TiVSn2S8 (space group C2/m), neutral Sn interstitial, 24-atom cell by DFT-r2SCAN => largest shift of a host atom 0.175 Å
GaNi2V (space group I4/mmm, No. 139) by DFT-PBEsol => volume 11.7 Å³/atom [observed: GaNi2V (Fm-3m): volume = 12.23 Å³/atom (diffraction)]
Pt3Sn2S2Se8 (space group P3m1, No. 156), P on the S site (next to 3 Pt), 1 in 6 by HSE12 => density of states within about 0.4 eV of the Fermi level 0.075 states/eV per atom
L12 Ni3Ge, Nb on the Ni site, 1 in 24 by DFT-r2SCAN => density of states within about 0.4 eV of the Fermi level 0.664 states/eV per atom
K2NiF4-type RuSr2O4, Fe on the Ru site, 1 in 5 by DFT-r2SCAN => lattice constant a 3.897 Å, lattice constant c 12.63 Å, mean distance from the doped site to its 6 nearest neighbours 1.998 Å, change in volume per atom 1.116 %
SnGe4Se4Te (space group Cm, No. 8), neutral vacancy on the Ge sublattice (site 3 of 4), 30-atom cell, from the pure elements by DFT-r2SCAN (remark: doubtful: it includes the strain energy of another functional's geometry) => formation energy -0.05 eV
Zn2GeSi2O8 (space group C2/m), neutral O vacancy (next to 3 Si and 1 Zn), 39-atom cell by r2SCAN+D3(BJ)-ATM => computed widest gap near the Fermi level 2.776 eV, computed gap between filled and empty levels 2.776 eV
La3Y12Sc (space group P4/mmm), neutral Y vacancy (site 1 of 5), 32-atom cell, from the pure elements by DFT-r2SCAN => formation energy 1.75 eV
Fe8Si(101) surface (space group I4/mmm, No. 139), 9.3 Å film by DFT-PBEsol => magnetic moment 2.04 μB/atom
CoRuMgGe (space group F-43m, No. 216) by DFT-r2SCAN => density of states within about 0.4 eV of the Fermi level 0.541 states/eV per atom
Sn2HfSc3C2(11-20) surface (space group P3m1, No. 156), 8.3 Å film by r2SCAN+SOC => work function 3.33 eV
CoSrO6At(11-20) surface (space group P312, No. 149), 5.2 Å film by HISS+SOC => ionization potential 7.84 eV